DFT results

In the lab, PrPt2 (Fd-3m) shows a volume of 19.09 Å³/atom (diffraction). We ran revTPSS on C15 PrPt2 and found that its V/N is 19.2 A^3/atom.
Experimentally, IrSn2 (Fm-3m) has a volume of 21.22 Å³/atom (diffraction). When IrSn2 (Fm-3m, no. 225) is calculated with DFT (PBE), the V/N is 22.2 A^3/atom.
Experimentally, Cd2Re2O7 (Fd-3m) has a volume of 12.13 Å³/atom (diffraction). We ran DFT-LDA on Cd2Re2O7 (Fd-3m) and found that its V/N is 11.8 A^3/atom.
In the lab, Ti2CS (P63/mmc) shows a volume of 12.49 Å³/atom (diffraction). When Ti2CS MAX phase is calculated with vdW-DF2, the V/N is 13.4 A^3/atom.